First-principles data

GLLB-SC predicts that MoSSe (space group No. 187) (under biaxial strain of +2% in the (0001) plane) has a computed E_gap of 0.46 eV. Measurements on MoSSe (P3m1) find an optical gap of 1.68 eV (film, 1 layer, photoluminescence).
PBEsol predicts that Pb5S3Se2 (space group No. 166) (biaxially strained by +4.5% in the (0001) plane, cell otherwise fixed) has a computed E_gap of 0.23 eV.